DFT results

Task: estimate the LDA result for wurtzite indium antimonide.
Answer: average volume per atom 33.4 Å³ per atom
Experiment gives InSb (F-43m) a volume of 33.85 Å³/atom (diffraction).

Q: What does PET-MAD-S 1.6 (machine-learned potential) give for intermetallic W₂Ta in Fmmm?
A: The average volume per atom is 16.5 Å³ per atom.

Q: What does PET-MAD-S 1.6 (machine-learned potential) give for B2 MgAu in Pm3̄m?
A: The longitudinal acoustic velocity (polycrystalline average) is 3.319 km/s, the aggregate shear-wave velocity V_S is 1.670 km/s and the Debye temperature derived from elastic moduli is 214.2 K.

Task: estimate the PBE result for B₄N₃P in Cm (+0.75% biaxial strain in the (001) plane).
Answer: average electron effective mass 0.44 m_e

Task: estimate the PBE result for α-magnesium hydride in P4₂/mnm (at 16 GPa).
Answer: average volume per atom 8.2 Å³ per atom
In the lab, MgH2 (P42/mnm) at ambient pressure shows a volume of 10.27 Å³/atom (diffraction).

Task: estimate the PBEsol result for CsGaF4 in I-4m2 (remark: without LO-TO splitting).
Answer: highest optical phonon frequency at Γ 594 1/cm

Q: What does PBEsol give for indium aluminum nitride (InAlN₂) in Pna2₁ (remark: doubtful: it includes the strain energy of another functional's geometry)?
A: The relative total energy (P3m1 phase taken as zero) is -100.6 meV atom⁻¹.

Q: What does PBEsol give for orthorhombic NiGe in Pnma?
A: The average volume per atom is 13.1 Å³ per atom.
When it is measured, the volume is 13.40 Å³/atom (diffraction).

Task: estimate the PET-MAD-S 1.6 (machine-learned potential) result for MgZnO2 in Cm (+1% biaxial strain in the (100) plane).
Answer: strain energy 1.377 meV atom⁻¹ and mean in-plane stress (negative in compression) 1.857 GPa

Q: What does PBEsol give for hexagonal Li3P in P63/mmc (+3% biaxial strain in the (0001) plane)?
A: The strain energy is 9.240 meV atom⁻¹ and the mean in-plane stress (negative in compression) is 3.189 GPa.

Task: estimate the LDA result for CaGaGeH in P3m1 (+2% biaxial strain in the (0001) plane).
Answer: strain energy 7.399 meV atom⁻¹ and mean in-plane stress (negative in compression) 3.463 GPa

Task: estimate the EAM (force field) result for Fe4Co in R-3m (-2.4% biaxial strain in the (0001) plane).
Answer: average volume per atom 11.2 Å³ per atom